DFT results

zinc-blende cadmium sulfide [F-43m], at 8 GPa by PBEsol → unit-cell edge length a 5.637 angstrom, density 5.356 g/cc, average distance from each atom to its closest neighbor 2.441 angstrom, d_min(Cd–first shell) 2.441 angstrom, d_max from Cd to its first coordination shell 2.441 angstrom, ΔV/V0 -9.720 %; vs expt.: CdS (cubic, F-43m) at ambient pressure: density = 4.82 g/cm³; CdS (zincblende, F-43m) at ambient pressure: a = 5.82 Å (300 K)
Heusler SnMnNi2 [Fm-3m], +0.8% biaxial strain in the (111) plane by PBEsol → unit-cell edge length a 5.981 angstrom, density 9.036 g/cc, average distance from each atom to its closest neighbor 2.563 angstrom, d_min(Sn–first shell) 2.575 angstrom, d_max from Sn to its first coordination shell 2.595 angstrom, (111) out-of-plane strain -0.524 %; vs expt.: unstrained SnMnNi2 (Fm-3m): a = 6.053 Å (X-ray diffraction)
Sn2ZnGeO4 [Cm], +2.4% biaxial strain in the (100) plane by PBE → unit-cell edge length a 5.484 angstrom, cell length b 5.590 angstrom, c-axis lattice parameter 9.653 angstrom, density 5.105 g/cc, average distance from each atom to its closest neighbor 2.062 angstrom, d_min(Zn–first shell) 2.073 angstrom
NiPdSi2 [P4mm] by PBEsol → unit-cell edge length a 3.222 angstrom, c-axis lattice parameter 4.893 angstrom, density 7.235 g/cc, average distance from each atom to its closest neighbor 2.359 angstrom
IrSr3LiO6 [R-3c] by PBEsol → unit-cell edge length a 9.586 angstrom, c-axis lattice parameter 11.09 angstrom, density 6.300 g/cc, average distance from each atom to its closest neighbor 2.135 angstrom, d_min(Li–first shell) 2.246 angstrom, d_max from Li to its first coordination shell 2.246 angstrom
monoclinic copper germanium sulfide [Cc] by PBE → unit-cell edge length a 6.492 angstrom, cell length b 11.31 angstrom, c-axis lattice parameter 6.535 angstrom, density 4.335 g/cc, average distance from each atom to its closest neighbor 2.275 angstrom, lattice angle β of the conventional cell 109.2 deg; vs expt.: a = 5.3 Å (on the paper's own axes), density = 4.36 g/cm³
ordered Ta1.5Nb0.5O5 [Pm], -2.4% biaxial strain in the (010) plane by PBE → unit-cell edge length a 3.775 angstrom, cell length b 3.898 angstrom, c-axis lattice parameter 12.84 angstrom, density 6.994 g/cc, average distance from each atom to its closest neighbor 1.915 angstrom, d_min(Nb–first shell) 1.858 angstrom
PdIrTi2Si4 [Pm] by r²SCAN → unit-cell edge length a 4.777 angstrom, cell length b 3.896 angstrom, c-axis lattice parameter 6.345 angstrom, density 7.241 g/cc, average distance from each atom to its closest neighbor 2.463 angstrom, lattice angle β of the conventional cell 100.3 deg
Ti2Ni2CoAs4 [Cmce] by PBE → unit-cell edge length a 5.789 angstrom, cell length b 13.00 angstrom, c-axis lattice parameter 6.930 angstrom
ordered NaMnP0.25As0.75 [Pmm2], no spin by PBEsol → unit-cell edge length a 3.752 angstrom, cell length b 7.488 angstrom, c-axis lattice parameter 7.194 angstrom, density 4.662 g/cc, average distance from each atom to its closest neighbor 2.495 angstrom
CsAgO [I4/mmm], +2% biaxial strain in the (001) plane by PBE → unit-cell edge length a 10.63 angstrom, c-axis lattice parameter 6.203 angstrom, density 4.871 g/cc, average distance from each atom to its closest neighbor 2.423 angstrom, d_min(O–first shell) 2.077 angstrom, d_max from O to its first coordination shell 2.077 angstrom; vs expt.: unstrained CsAgO (I4/mmm): a = 10.243, c = 6.168 Å; unstrained CsAgO (KAgO type, I-4): density = 5.1 g/cm³ (directly measured density)
PbGe2SnTe5 [P3m1] by rev-vdW-DF2 → unit-cell edge length a 4.274 angstrom, c-axis lattice parameter 17.22 angstrom, density 6.760 g/cc, average distance from each atom to its closest neighbor 2.968 angstrom
Ba2Ti2N3F3 [Cm] by PBE → unit-cell edge length a 5.811 angstrom, cell length b 5.822 angstrom, c-axis lattice parameter 8.975 angstrom, density 5.135 g/cc, average distance from each atom to its closest neighbor 2.117 angstrom, lattice angle β of the conventional cell 90.40 deg
GeSi4 [R3m], +2% uniaxial strain along [0001] by PBE → unit-cell edge length a 3.891 angstrom, c-axis lattice parameter 48.71 angstrom, density 2.885 g/cc, average distance from each atom to its closest neighbor 2.392 angstrom, d_min(Ge–first shell) 2.407 angstrom, d_max from Ge to its first coordination shell 2.457 angstrom
Zn3Ag3Ge2 [Pmm2], +2.4% biaxial strain in the (001) plane by r²SCAN → unit-cell edge length a 4.713 angstrom, cell length b 5.928 angstrom, c-axis lattice parameter 4.800 angstrom, density 8.234 g/cc, average distance from each atom to its closest neighbor 2.762 angstrom, d_min(Zn–first shell) 2.741 angstrom
Pb2LiO6I [Fm-3m], +1.5% biaxial strain in the (111) plane by PBE → unit-cell edge length a 8.134 angstrom, density 7.954 g/cc, average distance from each atom to its closest neighbor 2.107 angstrom, d_min(O–first shell) 1.907 angstrom, d_max from O to its first coordination shell 2.161 angstrom, (111) out-of-plane strain -1.034 %
SnGeSi4As8 [Pm] by PBE → unit-cell edge length a 10.15 angstrom, cell length b 3.807 angstrom, c-axis lattice parameter 10.38 angstrom, density 4.151 g/cc, average distance from each atom to its closest neighbor 2.434 angstrom, lattice angle β of the conventional cell 115.7 deg
ordered W0.8Mo0.2 [C2/m], +1.6% biaxial strain in the (100) plane by PBEsol → unit-cell edge length a 12.82 angstrom, cell length b 4.521 angstrom, c-axis lattice parameter 2.780 angstrom, density 17.31 g/cc, average distance from each atom to its closest neighbor 2.699 angstrom, d_min(Mo–first shell) 2.698 angstrom
TiHfCN [P4/mmm], +1% biaxial strain in the (001) plane by PBE → unit-cell edge length a 3.169 angstrom, c-axis lattice parameter 4.484 angstrom, density 9.306 g/cc, average distance from each atom to its closest neighbor 2.241 angstrom, d_min(Ti–first shell) 2.241 angstrom, d_max from Ti to its first coordination shell 2.242 angstrom
Ga2In4P3As3 [Cm] by PBEsol → unit-cell edge length a 18.07 angstrom, cell length b 4.111 angstrom, c-axis lattice parameter 8.258 angstrom, density 5.096 g/cc, average distance from each atom to its closest neighbor 2.490 angstrom, lattice angle β of the conventional cell 103.2 deg
FeB-type TiSi [Pnma], +2.4% biaxial strain in the (001) plane by r²SCAN → unit-cell edge length a 6.666 angstrom, cell length b 3.720 angstrom, c-axis lattice parameter 4.933 angstrom, density 4.123 g/cc, average distance from each atom to its closest neighbor 2.492 angstrom, d_min(Ti–first shell) 2.564 angstrom; vs expt.: TiSi (Pnma): a = 6.55, b = 3.64, c = 4.99 Å (published cell of synthetic TiSi, on the paper's own axes); unstrained TiSi (FeB type, Pnma): density = 4.34 g/cm³
Ti2NbHf2C5 [Imm2], +1% biaxial strain in the (001) plane by r²SCAN → unit-cell edge length a 3.206 angstrom, cell length b 4.541 angstrom, c-axis lattice parameter 15.78 angstrom, density 8.756 g/cc, average distance from each atom to its closest neighbor 2.226 angstrom, d_min(C–first shell) 2.184 angstrom
Sn2VS3Se3 [P3m1], -3% biaxial strain in the (0001) plane by PBE+D3(BJ) → unit-cell edge length a 3.508 angstrom, c-axis lattice parameter 17.91 angstrom, density 5.406 g/cc, average distance from each atom to its closest neighbor 2.546 angstrom, d_min(S–first shell) 2.541 angstrom, d_max from S to its first coordination shell 2.545 angstrom
TiSn2S6, sheet by PBEsol → unit-cell edge length a 3.552 angstrom, cell length b 18.69 angstrom, average distance from each atom to its closest neighbor 2.490 angstrom, vertical distance between the top and bottom atoms 2.959 angstrom, d_min(Ti–first shell) 2.442 angstrom, d_max from Ti to its first coordination shell 2.466 angstrom